Computed values

| formula | space group | system | functional | remark | result | lab value |
|---|---|---|---|---|---|---|
| ordered Mg₀.₅Zn₀.₅O | R-3m | - | PBEsol+D3(BJ) | doubtful: it includes the strain energy of another functional's geometry | energy difference ΔE with respect to the Cm phase -47.66 meV atom⁻¹ | - |
| Nb2CN | R-3m | - | DFT (PBEsol) | - | electronic DOS in a window of about ±0.4 eV centered on the Fermi energy 0.423 states/eV per atom | - |
| Ba₂LaTaO₆ | C2/m | - | DFT (r2SCAN) | - | calculated electronic band gap 4.15 eV | - |
| MgFeF₅ | C2/c | - | DFT (r2SCAN) | - | magnetic moment 0.00 Bohr magnetons per atom | - |
| Ti₆Ni₇Ga₁₆ | Fm-3m | at 6 GPa | DFT (PBEsol) | - | electronic DOS in a window of about ±0.4 eV centered on the Fermi energy 0.438 states/eV per atom | - |
| wurtzite AlAs | P63mc | - | DFT (PBE) | - | mean atomic volume 23.7 Å^3/atom | AlAs (F-43m): volume 22.67 Å³/atom (diffraction) |
| CdI₂ | - | 2D slab | HSEsol | - | calculated direct gap Eg,dir 3.670 eV | - |
| CaCoNiAs₂ | I-4m2 | - | DFT (PBE) | - | electronic DOS in a window of about ±0.2 eV centered on the Fermi energy 0.737 states/eV per atom; electron spin polarization in an energy window around EF -35.37 %; maximum local spin moment 0.719 μB | - |
| NbWS₃Se | C2/m | (100) in-plane biaxial strain of -1.5% | PBE+D3(BJ) | - | mean atomic volume 18.2 Å^3/atom | - |
| AgCu₃O₂ | R-3m | - | MACE-MPA-0+D3(BJ) (machine-learned potential) | - | mean atomic volume 13.9 Å^3/atom | - |
| Sr3PbTi2O9 | P-3m1 | - | DFT (r2SCAN) | - | calculated direct gap Eg,dir 3.300 eV | - |
| Ti₅C₂N₃ | R-3m | (0001) in-plane biaxial strain of -2% | DFT (PBEsol) | - | cell parameter a 2.939 Å; lattice constant c 37.20 Å; ρ 5.469 g/cc; ⟨dNN⟩ 2.094 Å; min. Ti–1NN distance 2.085 Å; longest Ti bond length in the first coordination shell 2.116 Å | - |
| Ag₃Cu₃Sn₂ | Pmm2 | (100) in-plane biaxial strain of -1.5% | DFT-LDA | - | mean atomic volume 15.4 Å^3/atom | - |
| CoPdSn₄ | P4/mmm | - | r²SCAN+rVV10 | - | calculated electronic band gap 0.00 eV | - |
| Y₂CdS₄ | I-42d | - | DFT (PBE) | - | electron effective mass 0.41 m_0 | - |
| HfTe2 | - | sheet | DFT (PBE) | without LO-TO splitting | highest optical phonon frequency at Γ 176 cm^-1 | - |
| MgGeV₂O₈ | Amm2 | - | PET-OMat-S (machine-learned potential) | - | frequency of the lowest Γ-point optical mode (negative values denote imaginary frequencies) -165.0 cm^-1 | - |
| Ta₂S₅ | I4/mmm | - | PET-OMAD-S (machine-learned potential) | - | bulk modulus K 62 GPa | - |
| hcp Hf | - | - | MACE-MPA-0 (machine-learned potential) | - | bulk modulus K 119 GPa | bulk modulus 108.5 GPa (Voigt-Reuss-Hill average from elastic constants) |
| BaHfH₆ | R-3m | at 1.5 GPa | DFT (PBE) | - | mean atomic volume 9.0 Å^3/atom | - |
| YFe₄Co₃O₁₂ | Im-3 | - | PBE+U | - | formation energy -1.77 eV per atom | - |
| TaW | Cmmm | +2% strain applied along the [010] axis | DFT (PBE) | - | cell parameter a 3.220 Å; b-axis lattice constant 4.715 Å; lattice constant c 4.524 Å; ρ 17.64 g/cc; ⟨dNN⟩ 2.776 Å; min. W–1NN distance 2.776 Å | - |
| ordered Sn₁.₅Ge₀.₅SiN₄ | Pm | -0.75% strain applied along the [010] axis | optB88-vdW | doubtful | direction-averaged hole mass mh (harmonic mean) 1.528 m_0 | - |
| MoWP2I2 | P-6m2 | at 1 GPa | PBE+D3(BJ) | - | mean atomic volume 19.7 Å^3/atom | - |
| ordered SnS₀.₅Se₁.₅ | P2/m | - | PBE+D3(BJ) | - | mean atomic volume 24.8 Å^3/atom | - |
| ordered Hf₀.₅Ti₀.₅B | Pmc2₁ | - | DFT (PBEsol) | - | mean atomic volume 11.6 Å^3/atom | - |
| InSbPAs | Pmm2 | - | PBE+SOC | - | electronic DOS in a window of about ±0.2 eV centered on the Fermi energy 0.290 states/eV per atom; average Fermi velocity 7.151 10⁵ m/s | - |
| RuIr | Pm-3m | - | optB88-vdW | doubtful: it includes the strain energy of another functional's geometry | energy difference ΔE with respect to the P4/mmm phase 621.1 meV atom⁻¹ | - |
| TlAsS₂ | R-3m | - | DFT (PBEsol) | - | frequency of the lowest Γ-point optical mode (negative values denote imaginary frequencies) 46.51 cm^-1 | - |
| Sc3InAlN5 | Imm2 | - | DFT (PBE) | - | mean atomic volume 11.3 Å^3/atom | - |
| MoNbCN | P3m1 | - | WC | - | electronic DOS in a window of about ±0.2 eV centered on the Fermi energy 0.192 states/eV per atom; average Fermi velocity 3.457 10⁵ m/s | - |
| α-Al₂O₃ | R-3c | (0001) in-plane biaxial strain of -2.4% | DFT-LDA | - | electron effective mass 0.42 m_0 | - |